Computed values

Calculations on rorisite (CaFCl) with PBE yield a lattice constant a of 3.905 Å, a lattice constant c of 6.959 Å, a density of 2.959 g/cm³, a mean distance to the nearest neighbour of 2.573 Å, a shortest distance from F to its first shell of neighbours of 2.370 Å and a longest distance from F to its first shell of neighbours of 2.370 Å. In experiments on it, a = 3.89, c = 6.81 Å (rorisite).
With PBE, we obtain for trigonal Sn3Ge5 (P3m1, No. 156) a lattice constant a of 4.307 Å, a lattice constant c of 28.26 Å, a density of 5.261 g/cm³, a mean distance to the nearest neighbour of 2.593 Å, a shortest distance from Sn to its first shell of neighbours of 2.655 Å and a longest distance from Sn to its first shell of neighbours of 2.859 Å.
Calculations on monoclinic ZrWO5 (Pm, No. 6) with PBEsol yield a lattice constant a of 3.883 Å, a lattice constant b of 3.794 Å, a lattice constant c of 6.572 Å, a density of 6.149 g/cm³, a mean distance to the nearest neighbour of 1.897 Å and a β of the conventional cell of 97.88 °.
With PBEsol, we obtain for monoclinic Pt2Co2GeSi3 (Pm, No. 6) (+1.2% equibiaxial strain in (001)) a lattice constant a of 5.353 Å, a lattice constant b of 3.488 Å, a lattice constant c of 5.856 Å, a density of 10.10 g/cm³, a mean distance to the nearest neighbour of 2.354 Å and a shortest distance from Co to its first shell of neighbours of 2.325 Å.
Calculations on tetragonal Sr3HfTi2O9 (P4/mmm, No. 123) with r2SCAN yield a lattice constant a of 3.994 Å, a lattice constant c of 11.89 Å, a density of 5.961 g/cm³, a mean distance to the nearest neighbour of 2.128 Å, a shortest distance from O to its first shell of neighbours of 1.924 Å and a longest distance from O to its first shell of neighbours of 2.081 Å.
Calculations on trigonal Hf2SSe3 (P-3m1, No. 164) with PBE+D3(BJ) yield a lattice constant a of 3.685 Å, a lattice constant c of 24.01 Å, a density of 7.363 g/cm³, a mean distance to the nearest neighbour of 2.623 Å, a shortest distance from Hf to its first shell of neighbours of 2.540 Å and a longest distance from Hf to its first shell of neighbours of 2.675 Å.
With PBEsol, we obtain for AlGaPAs (Pmc21) (at 2 GPa) a lattice constant a of 3.890 Å, a lattice constant b of 6.734 Å, a lattice constant c of 6.409 Å, a density of 4.008 g/cm³, a mean distance to the nearest neighbour of 2.368 Å and a shortest distance from As to its first shell of neighbours of 2.420 Å.
Calculations on monoclinic chromium(II) fluoride (CrF2) (P21/c, No. 14) (+1.2% equibiaxial strain in (100)) with PBE+D3(BJ) yield a lattice constant a of 3.584 Å, a lattice constant b of 4.727 Å, a lattice constant c of 5.579 Å, a density of 3.738 g/cm³, a mean distance to the nearest neighbour of 1.984 Å and a shortest distance from F to its first shell of neighbours of 1.984 Å. When CrF2 (P21/c) is measured, a = 3.505 Å (diffraction cell quoted from ICSD 31827, on the paper's own axes). When unstrained CrF2 (P21/c) is measured, the density is 3.79 g/cm³ (298 K).